ordered Zr₀.₇₅Hf₀.₂₅O₂ (space group P-4m2, #115), -1.5% isotropic strain within the (110) plane by DFT (PBEsol) -> theoretical min. direct gap 4.038 eV
LaBiAl₂O₆ (space group P-3m1, #164) by HSE06@PBE -> theoretical min. direct gap 3.853 eV
Cr₃AlN (space group Pm-3m, #221), at the lattice parameters of Cr₃GaN by r2SCAN meta-GGA -> net spin moment 1.13 μB/atom
Ta3Si5 (space group P4/mmm), at 15 GPa by r2SCAN+rVV10 -> DOS within ~0.2 eV of EF 0.696 states/eV per atom
BiSbTe3 (space group R3m), at 4.5 GPa by PBE+D3(BJ) -> theoretical electronic band gap 0.00 eV
YGaO₃ (space group C2/m, #12) by DFT (PBEsol) (remark: doubtful) -> directionally averaged hole effective mass (harmonic mean) 1.938 m₀
AlIn (space group P-6m2) by DFT (PBEsol) -> D_calc 5.518 g/cm^3, average nearest-neighbor distance ⟨dNN⟩ 3.098 Å, unit-cell parameter a 3.098 Å, lattice parameter c 5.134 Å, average of the 12 shortest interatomic distances from the In site 3.113 Å
CuBiNH (space group R3m, #160) by rev-vdW-DF2 -> atomic volume 13.8 Å³/atom
ordered InSe₀.₅S₀.₅, two-dimensional structure by PBE+D3 -> directionally averaged hole effective mass (harmonic mean) 3.942 m₀
In5Sn (space group R32) by PBE+D3(BJ) -> DOS within ~0.2 eV of EF 0.515 states/eV per atom
Ge2N2O (space group Cmc21), +2.4% uniaxial strain along [001], other dimensions held by DFT (PBE) -> me* 0.31 m₀
In₃GaP₂As₂ (space group Cm, #8), under uniaxial strain of -1% in the [010] direction by HSE06@PBE -> theoretical min. direct gap 0.827 eV
LiPd2Cu (space group Fm-3m), on the lattice of LiPd2Ge by DFT (PBE) (remark: doubtful: differences from other cells or methods may come from unequal k-meshes, smearings or other settings; without LO-TO splitting) -> highest phonon wavenumber at q = 0 (without LO–TO splitting) 357 cm-1
Mn₆SSe₄Te (space group P3m1, #156) by PET-OMat-S (machine-learned potential) -> enthalpy of formation -0.34 eV per atom
scandium monotelluride (ScTe) (space group P6₃/mmc, #194) by DFT (PBEsol) -> atomic volume 24.4 Å³/atom [measured: volume = 24.71 Å³/atom (293 K, diffraction)]
TaNb₂Mn₃B₃ (space group Pmma, #51) by DFT (PBE) -> enthalpy of formation -0.56 eV per atom
wurtzite CdTe (space group P63mc) by DFT (PBE) -> elastic tensor component C33 63.47 GPa, elastic tensor component C44 11.32 GPa, Poisson's ratio from the Hill-averaged bulk and shear moduli 0.333, isotropic aggregate VP 3.104 km s⁻¹, polycrystalline transverse sound velocity 1.553 km s⁻¹, Debye temperature from elastic constants 157.2 K [measured: CdTe (phase not stated): Debye temperature = 158 K (bulk value); CdTe (zincblende, F-43m): Poisson's ratio = 0.41, longitudinal speed of sound = 3.4 km/s (300 K), transverse speed of sound = 1.7 km/s (300 K)]
GeSnO2 (space group P4mm) by r2SCAN meta-GGA -> atomic volume 15.9 Å³/atom
ordered Sc₀.₇₅Ga₀.₂₅N (space group C2/m, #12), under 6 GPa by SevenNet-l3i5 (machine-learned potential) -> atomic volume 10.9 Å³/atom
lead bromide (PbBr₂) (space group P6₃mc, #186) by HSEsol -> theoretical electronic band gap 3.29 eV [measured: PbBr2 (Pnma): optical gap = 3.93 eV (8 K, two-photon excitation spectroscopy)]
WSeTe, two-dimensional structure, under an in-plane biaxial strain of +2.4% by DFT (PBE) -> theoretical min. direct gap 1.045 eV
MgZnSn₂O₆ (space group R3, #146) by PW91+U (remark: doubtful) -> directionally averaged hole effective mass (harmonic mean) 2.771 m₀
TaWN₂ (space group Imm2, #44), +0.5% isotropic strain within the (001) plane by PET-MAD-S 1.6 (machine-learned potential) -> ΔE vs. the undeformed cell 0.937 meV per atom, mean in-plane stress (negative in compression) 2.869 GPa
Zr₄Co₇Ge₆ (space group Im-3m, #229) by DFT (PBE) -> DOS within ~0.4 eV of EF 0.508 states/eV per atom
ordered Hg₀.₅Zn₀.₅S (space group P3m1, #156), under 3 GPa by r2SCAN meta-GGA -> me* 0.12 m₀
platinum diarsenide (PtAs₂) (space group P-3m1, #164) by PBE+D3(BJ) -> enthalpy of formation -0.18 eV per atom [measured: PtAs2 (Pa-3): formation enthalpy = -176 kJ/mol, or -0.607 eV per atom (give or take 0.051, at 298 K, from decomposition pressures by torsion effusion)]
Hf₃TiVN₅ (space group Imm2, #44), under uniaxial strain of -1% in the [010] direction by DFT (PBEsol) (remark: doubtful) -> DOS within ~0.2 eV of EF 0.536 states/eV per atom
In₂CuSn (space group P3m1, #156) by PET-OMat-S (machine-learned potential) (remark: doubtful: it relaxed to a cell whose proportions differ from the given one's by over 8%) -> enthalpy of formation 0.09 eV per atom
Tl₃Cr₂SbO₆ (space group C2/m, #12) by PBE+U -> unit-cell parameter a 5.473 Å, cell length b 9.473 Å, lattice parameter c 7.748 Å, β (conventional cell) 103.6 degrees
Ga₄PAs₂Sb (space group R3m, #160) by GFN1-xTB (tight binding) -> atomic volume 24.8 Å³/atom
TiRuO₄ (space group P-42₁m, #113), +1% isotropic strain within the (100) plane by MACE-MPA-0 (machine-learned potential) -> atomic volume 10.9 Å³/atom
V2CO (space group R-3m), +2% biaxial strain in the (0001) plane by DFT (PBE) -> atomic volume 9.6 Å³/atom